With HSE06, we obtain for LiGeTe<sub>2</sub> [P-1] a theoretical least direct gap of 1.25 eV and a theoretical band gap with spin-orbit coupling of 1.04 eV. Calculations on lanthanum oxyselenide (La<sub>2</sub>O<sub>2</sub>Se) [P-3m1] with HSE06 yield a theoretical least direct gap of 3.65 eV and a theoretical band gap with spin-orbit coupling of 3.26 eV. With HSE06, we obtain for SrGa2Si2O8 [Pnma] a theoretical least direct gap of 5.87 eV and a theoretical band gap with spin-orbit coupling of 5.87 eV. Calculations on CdSe2O5 [C2/c] with HSE06 yield a theoretical least direct gap of 4.71 eV and a theoretical band gap with spin-orbit coupling of 4.59 eV. With HSE06, we obtain for Hf<sub>3</sub>SnO<sub>8</sub> [P2] a theoretical least direct gap of 5.63 eV and a theoretical band gap with spin-orbit coupling of 5.51 eV. With HSE06, we obtain for Ca3AlAs3 [Pnma] a theoretical least direct gap of 1.35 eV and a theoretical band gap with spin-orbit coupling of 1.26 eV. Calculations on La<sub>2</sub>(CN<sub>2</sub>)<sub>3</sub> [C2/c] with HSE06 yield a theoretical least direct gap of 4.10 eV. With HSE06, we obtain for ZnTe [F-43m] a theoretical least direct gap of 2.24 eV and a theoretical band gap with spin-orbit coupling of 1.93 eV. Measurements on ZnTe (F-43m) find a band gap of 2.25 eV (cubic, 300 K) and a band gap of 2.39 eV (2 K).